Ca1 Rh4 Y1 (F$\bar{4}$3m, cubic) by r2SCAN+SOC => atomic volume 17.6 A^3/atom
Pd2CdZn6 (P-62m) by DFT (PBEsol) => lowest zone-center optical phonon frequency (negative if imaginary) 27.20 cm-1
Al2 As1 Sb1 (P4/mmm, tetragonal), [110] axis strained uniaxially by +1.2% by DFT (PBEsol) (remark: without LO-TO splitting) => highest optical phonon frequency at Γ 280 cm-1
Cl4 I2 In2 K1 Y1 (P1, triclinic) by hybrid DFT (HSE06) => nearest-neighbor distance averaged over I atoms 3.074 Å
Si2 Te1 (Cmcm, orthorhombic), pressure: 8 GPa by rVV10 => atomic volume 23.1 A^3/atom
Cs2Mg2SnTe4 (C2/m) by PET-OMAD-S (machine-learned potential) => G$_{VRH}$ 12.24 GPa, Young's modulus (Voigt–Reuss–Hill average) 30.45 GPa, VRH Poisson's ratio 0.244, v$_{L}$ (polycrystal) 2.761 km/s, polycrystalline transverse sound velocity 1.606 km/s, θ$_{D}$^el 159.6 K
Ga2 Ir1 Sc1 (Cmcm, orthorhombic) by DFT (PBEsol) => density of electronic states g(E) within roughly 0.2 eV on either side of the Fermi level 0.595 states/eV per atom
O3 Sc2 (Immm, orthorhombic) by vdW-DF3-opt2 => atomic volume 12.5 A^3/atom [expt.: O3 Sc2 (Ia-3): volume 11.80 Å³/atom (diffraction)]
Mn1 S4 Se2 W2 (P3m1, trigonal) by TASK (remark: not the ground state) => calculated E$_{g}$ 0.00 eV
Al1 Cs2 H6 K1 (Fm$\bar{3}$m, cubic) by DFT (LDA) => enthalpy of formation -0.42 eV/atom
Mo1 Nb1 S1 Se3 (P3m1, trigonal) by rVV10 => lowest zone-center optical phonon frequency (negative if imaginary) 21.80 cm-1
Al3 Ga1 Se1 Te5 (Pm, monoclinic), at the lattice parameters of GaSb$_{3}$SeTe$_{5}$ by r2SCAN+rVV10 => calculated direct band gap 0.865 eV
Cu1 Mg4 Si1 (I422, tetragonal) by PET-OMat-S (machine-learned potential) => G$_{VRH}$ 19.93 GPa, Young's modulus (Voigt–Reuss–Hill average) 53.07 GPa, C$_{11}$ 79.98 GPa, C$_{12}$ 49.89 GPa, C$_{13}$ 39.73 GPa, C$_{33}$ 62.35 GPa
Cl2 S1 Sr2 (P$\bar{3}$m1, trigonal) by r2SCAN+D3(BJ) (remark: without LO-TO splitting) => highest optical phonon frequency at Γ 227 cm-1
Ca1 La2 O6 Zr1 (R3, rhombohedral) by DFT (r2SCAN) (remark: doubtful) => electron band mass 1.45 m₀
Fe1 Sn1 (Cmmm, orthorhombic) by hybrid DFT (HSE06) => density of electronic states g(E) within roughly 0.4 eV on either side of the Fermi level 0.327 states/eV per atom, spin polarization near the Fermi level 2.21 %, largest on-site spin moment 3.012 Bohr magnetons [expt.: Fe1 Sn1 (hexagonal kagome (CoSn type), P6/mmm): ordered moment 1.85 μB (for Fe, 100 K)]
Ga2Al3P3As2 (R3m), +1% biaxial strain in the (0001) plane, other dimensions held by DFT (PBEsol) => lowest zone-center optical phonon frequency (negative if imaginary) 49.84 cm-1
Se6 Ta1 Te2 Ti3 (P2/m, monoclinic), at the lattice parameters of Hf$_{3}$TaSe$_{6}$Te$_{2}$ by rev-vdW-DF2 => density of electronic states g(E) within roughly 0.4 eV on either side of the Fermi level 0.607 states/eV per atom
fluorite-type SrF$_{2}$ by DFT (PBEsol) => calculated E$_{g}$ 6.84 eV
Ag1 Hg1 Li1 S4 Si1 (I$\bar{4}$, tetragonal) by SevenNet-l3i5 (machine-learned potential) => incompressibility 44 GPa
Cs1 Rh1 Te2 (R$\bar{3}$m, rhombohedral) by DFT (r2SCAN) => theoretical density 6.552 g/cm3, average nearest-neighbor distance 2.975 Å, lattice constant a 4.161 Å, unit-cell parameter c 24.90 Å, mean distance between the cesium site and the 6 closest atoms 3.753 Å
As1 Ga2 In3 P4 (R3m, rhombohedral) by DFT (PBEsol) (remark: without LO-TO splitting) => highest optical phonon frequency at Γ 359 cm-1
Ba3 S5 Si1 (I4/mcm, tetragonal) by hybrid DFT (HSE06) => electron band mass 1.27 m₀
Mg1 Se5 Zn4 (R$\bar{3}$m, rhombohedral) by DFT (PBEsol) => density of electronic states g(E) within roughly 0.2 eV on either side of the Fermi level 0.275 states/eV per atom